{"formula": "AuPd2", "sg": "Immm, no. 71", "case": "neutral Pd on the Au site, supercell size: 27 atoms", "xc": "rev-vdW-DF2", "remark": "doubtful", "average DOS within approximately ±0.4 eV of the Fermi level [states/eV per atom]": 1.124}
{"formula": "As2CaCo2", "sg": "I4/mmm, no. 139", "xc": "DFT-r2SCAN", "average DOS within approximately ±0.4 eV of the Fermi level [states/eV per atom]": 0.510, "degree of spin polarisation around E_F [%]": 5.14, "maximum site-projected spin moment [μB]": 0.850, "experimental value": "ordered moment 0.37 μB (for Co, 10 K, saturation magnetisation)"}
{"formula": "Ge2PbC3", "sg": "P3m1", "xc": "DFT-r2SCAN", "average DOS within approximately ±0.4 eV of the Fermi level [states/eV per atom]": 0.151}
{"formula": "C6Nb2TaTi3", "sg": "P2/m, no. 10", "xc": "LDA (VWN)", "average DOS within approximately ±0.4 eV of the Fermi level [states/eV per atom]": 0.305}
{"formula": "CoMn2NiP2", "sg": "P21/m, no. 11", "xc": "DFT-r2SCAN", "average DOS within approximately ±0.4 eV of the Fermi level [states/eV per atom]": 0.459, "degree of spin polarisation around E_F [%]": -25.71, "maximum site-projected spin moment [μB]": 2.908}
{"formula": "IrSi2", "sg": "Fm-3m", "xc": "optB88-vdW", "average DOS within approximately ±0.4 eV of the Fermi level [states/eV per atom]": 0.386}
{"formula": "Al2Si2Sr", "sg": "P-3m1, no. 164", "case": "substitutional Ga on the Si site, 1-in-12 replacement", "xc": "DFT-PBE", "average DOS within approximately ±0.4 eV of the Fermi level [states/eV per atom]": 0.177}
{"formula": "BiN2STa", "sg": "P-6m2, no. 187", "case": "neutral Bi-site vacancy, supercell size: 30 atoms", "xc": "DFT-PBEsol", "average DOS within approximately ±0.4 eV of the Fermi level [states/eV per atom]": 0.343}
{"formula": "Fe2NiC", "sg": "Cc", "xc": "DFT-r2SCAN", "average DOS within approximately ±0.4 eV of the Fermi level [states/eV per atom]": 0.646, "degree of spin polarisation around E_F [%]": -53.33, "maximum site-projected spin moment [μB]": 2.158}
{"formula": "As2CuNiSr", "sg": "I-4m2, no. 119", "case": "substitutional Ge on the As site, 1-in-10 replacement", "xc": "DFT-r2SCAN", "average DOS within approximately ±0.4 eV of the Fermi level [states/eV per atom]": 0.369}
{"formula": "GeNiPdSi", "sg": "P21/m, no. 11", "xc": "DFT-PBEsol", "average DOS within approximately ±0.4 eV of the Fermi level [states/eV per atom]": 0.338}
{"formula": "As3Hg4Rb", "sg": "P4/mmm, no. 123", "case": "substitutional Se on the As site (1-fold site), 16.7% Se substitution", "xc": "WC", "average DOS within approximately ±0.4 eV of the Fermi level [states/eV per atom]": 0.354}
{"formula": "Ti3VO8", "sg": "C2/m", "xc": "DFT-PBEsol", "remark": "doubtful", "average DOS within approximately ±0.4 eV of the Fermi level [states/eV per atom]": 0.286, "degree of spin polarisation around E_F [%]": 83.12}
{"formula": "Ti4NbReIr2", "sg": "R-3m", "xc": "DFT (LDA)", "average DOS within approximately ±0.4 eV of the Fermi level [states/eV per atom]": 0.651}
{"formula": "HfNbO4", "sg": "P-4m2, no. 115", "xc": "DFT (LDA)", "remark": "doubtful", "average DOS within approximately ±0.4 eV of the Fermi level [states/eV per atom]": 0.517}
{"formula": "C3HfTa2", "sg": "I4/mmm, no. 139", "xc": "WC", "average DOS within approximately ±0.4 eV of the Fermi level [states/eV per atom]": 0.292}
{"formula": "hexagonal FeGe", "sg": "P6/mmm, no. 191", "case": "neutral native Ge interstitial, supercell size: 36 atoms", "xc": "DFT-r2SCAN", "average DOS within approximately ±0.4 eV of the Fermi level [states/eV per atom]": 0.500, "degree of spin polarisation around E_F [%]": -11.83, "maximum site-projected spin moment [μB]": 2.390}
{"formula": "Sn2GeSi7", "sg": "Cm", "case": "neutral Ge-on-Sn antisite (next to 1 Ge and 3 Si), 30-atom cell", "xc": "r2SCAN+rVV10", "average DOS within approximately ±0.4 eV of the Fermi level [states/eV per atom]": 0.060}
{"formula": "NbTa10V", "sg": "C2/m, no. 12", "xc": "DFT-r2SCAN", "average DOS within approximately ±0.4 eV of the Fermi level [states/eV per atom]": 1.276, "energy relative to the composition-weighted average of Ta5Nb and Ta5V in their P2/m forms [meV/atom]": 2.184}
{"formula": "TiW", "sg": "Cmmm, no. 65", "case": "neutral W-site vacancy, supercell size: 32 atoms", "xc": "DFT-PBE", "average DOS within approximately ±0.4 eV of the Fermi level [states/eV per atom]": 1.334}
{"formula": "CSc3Sn", "sg": "Pm-3m, no. 221", "case": "neutral native Sc interstitial, supercell size: 35 atoms", "xc": "DFT-PBEsol", "average DOS within approximately ±0.4 eV of the Fermi level [states/eV per atom]": 0.564}
{"formula": "NbO6Pb2Ti", "sg": "P4/mmm, no. 123", "case": "neutral O-site vacancy (next to 2 Nb), supercell size: 30 atoms", "xc": "DFT-PBE", "average DOS within approximately ±0.4 eV of the Fermi level [states/eV per atom]": 0.285}
{"formula": "BiCu", "sg": "P63/mmc, no. 194", "xc": "DFT-PBE", "remark": "doubtful: the average over energy may be far from the value at the Fermi level itself, and can even change the other way", "average DOS within approximately ±0.4 eV of the Fermi level [states/eV per atom]": 0.405}
{"formula": "AlN4Ti3", "sg": "P3m1, no. 156", "case": "neutral N-site vacancy (site 3 of 4), supercell size: 32 atoms", "xc": "DFT-PBE", "average DOS within approximately ±0.4 eV of the Fermi level [states/eV per atom]": 0.552}